Compound & Symmetry & Case & Method & Remark & Result & measured \\
\hline
Al$_{4}$SeS$_{3}$ & No. 156 & substitutional arsenic on the selenium site ($\mathrm{As_{Se}}$), 1 out of 4 & DFT (LDA) & doubtful: it includes the strain energy of another functional's geometry & substitution energy 2.17 eV & - \\
Bi$_{13}$O$_{20}$ & No. 197 & neutral bismuth vacancy ($\mathrm{V_{Bi}}$) (4-fold site), supercell size: 33 atoms & DFT (r2SCAN) & doubtful: the average over energy may be far from the value at the Fermi level itself, and can even change the other way & density of states within about 0.4 eV of the Fermi level 0.433 states/eV per atom & - \\
TiNbAl$_{6}$ & No. 12 & substitutional germanium on the aluminum site ($\mathrm{Ge_{Al}}$) (next to 8 Al, 1 Nb and 3 Ti), 1 out of 18 & DFT (PBE) & doubtful: it includes the strain energy of another functional's geometry & substitution energy 0.20 eV & - \\
YNbO$_{4}$ (yttrium niobate) & No. 13 & substitutional titanium on the yttrium site ($\mathrm{Ti_{Y}}$), 1 out of 4 & DFT (PBEsol) & - & net spin moment of the cell 1 μB & - \\
ScAlN$_{2}$ & - & (11$\bar{2}$0)-oriented slab, t$_{film}$ ≈ 9 Å, surface ∥ parent {110}_cubic, outermost Al → In & DFT (PBE) & - & mean distance to the nearest neighbour 2.094 Å; height between the outermost atoms 7.911 Å; distance from a replaced site to the nearest atom of the rest of the film 2.200 Å & - \\
TeSe5 & P1 & Br substituting for Se (site 5 of 5), 20% Br & DFT (PBEsol) & - & lattice constant a 4.283 Å; lattice constant b 6.656 Å; lattice constant c 6.747 Å; mean distance from the doped site to its 2 nearest neighbours 2.935 Å; change in volume per atom 6.405 % & - \\
MoSSe & No. 186 & freestanding sheet, 3L & PBE+D3(BJ) & - & mean distance to the nearest neighbour 2.445 Å; height between the outermost atoms 15.68 Å; mean spacing of the layers 6.216 Å & - \\
Sr$_{2}$TeS & No. 123 & - & DFT (PBEsol) & - & mean electronic relative permittivity 5.583; long-wavelength refractive index (mean over directions) 2.363 & - \\
hexagonal diamond silicon (11$\bar{2}$0) & No. 194 & hydrogen-terminated film, 7.6 Å thick & DFT (PBE) & - & ionization energy 4.92 eV & - \\
ScIn$_{2}$GaO$_{6}$ & No. 146 & substitutional silicon on the gallium site ($\mathrm{Si_{Ga}}$), 1 out of 4 & DFT (PBEsol) & - & substitution energy -0.89 eV & - \\
TiWN & No. 8 & substitutional zirconium on the titanium site ($\mathrm{Zr_{Ti}}$) (site 1 of 2), with 16.7% zirconium & revTPSS & - & density of states within about 0.4 eV of the Fermi level 0.399 states/eV per atom & - \\
ZrSiO4 & - & (001) film, about 8 Å thick, with Se for the outermost O & HSE06@PBE & - & computed band gap 1.24 eV & - \\
Si6Ge3CSn2 & P1 & - & DFT (PBEsol) & - & lattice constant a 6.693 Å; lattice constant b 6.695 Å; lattice constant c 6.724 Å & - \\
Pb5Sb & R32 & (10-10) surface, 5.2 Å film & DFT (LDA) & doubtful & density of states within about 0.2 eV of the Fermi level 0.477 states/eV per atom & - \\
NiAs-type SnCu (10$\bar{1}$0) & - & t$_{film}$ = 14.2 Å & DFT (PBE) & - & surface energy 0.74 J/m2 & - \\
NbW$_{2}$ & No. 139 & - & DFT (PBE) & - & lattice constant a 3.215 Å; lattice constant c 9.694 Å & - \\
NiAl$_{4}$ (10$\bar{1}$1) & No. 166 & t$_{film}$ = 4.9 Å & DFT (LDA) & doubtful: it includes the strain energy of another functional's geometry & surface energy 1.28 J/m2 & - \\
Cs$_{2}$MgCdBr$_{6}$ (10$\bar{1}$0) & No. 164 & t$_{film}$ = 6.6 Å & DFT (r2SCAN) & - & electron affinity 1.90 eV & - \\
Pt$_{3}$Pd$_{2}$ (100) & No. 12 & t$_{film}$ = 4.0 Å & PET-OMAD-S (machine-learned potential) & - & surface energy 1.78 J/m2 & - \\
Y$_{2}$Sc$_{2}$AlInN$_{6}$ & No. 8 & - & DFT (PBEsol) & - & volume 12.0 Å³/atom & - \\
α-cristobalite-like carbon dioxide (100) & No. 92 & t$_{film}$ = 6.0 Å & DFT (LDA) & - & ionization energy 8.88 eV & - \\
Ti2TaWN2 & P4mm & (110) surface, 6.5 Å film & DFT (PBEsol) & - & work function 3.85 eV & - \\
Au (gold) & - & - & TPSS & - & volume 17.5 Å³/atom & volume 16.96 Å³/atom (diffraction) \\
HP3-silicon disulfide & - & neutral sulfur-on-silicon antisite defect ($\mathrm{S_{Si}}$), Si-rich case, periodic cell with 24 atoms & PBEsol+D3 & doubtful: it includes the strain energy of another functional's geometry & defect formation energy 4.97 eV & - \\
AuCu3-type ScIn3 & Pm-3m & (111) surface, 10.3 Å film & DFT (PBE) & doubtful: it includes the strain energy of another functional's geometry & surface energy 0.49 J/m2 & - \\
Ag$_{2}$Cu$_{2}$Al & No. 107 & - & DFT (PBEsol) & without LO-TO splitting & top optical phonon 283 cm-1 & - \\
rutile GeO2 & P42/mnm & (100) surface, 6.7 Å film & DFT (PBE) & - & mean distance to the nearest neighbour 1.872 Å; distance between the film's outermost nuclei 6.448 Å; shortest distance between two atoms 1.845 Å & - \\
Pb$_{2}$TiNbO$_{6}$ & No. 123 & neutral oxygen self-interstitial ($\mathrm{O_{i}}$), supercell size: 30 atoms & DFT (PBEsol) & - & largest shift of a host atom 1.056 Å & - \\
AlSb & - & (110) film, about 9 Å thick, with As for the outermost Sb & HSE06@PBE & - & computed band gap 1.42 eV & - \\
In2Al3As5 & R3m & (11-20) surface, 8.3 Å film & DFT (LDA) & - & computed band gap 1.13 eV & - \\
L11 PtAg & No. 166 & neutral platinum-on-silver antisite defect ($\mathrm{Pt_{Ag}}$), Pt-rich case, periodic cell with 32 atoms & DFT (PBEsol) & doubtful & defect formation energy 0.20 eV & - \\
CdTe (cadmium telluride) & - & (110) slab, t$_{film}$ = 6.9 Å & revPBE & - & electron affinity 3.35 eV & CdTe (zinc blende, F-43m): electron affinity 4.3 eV \\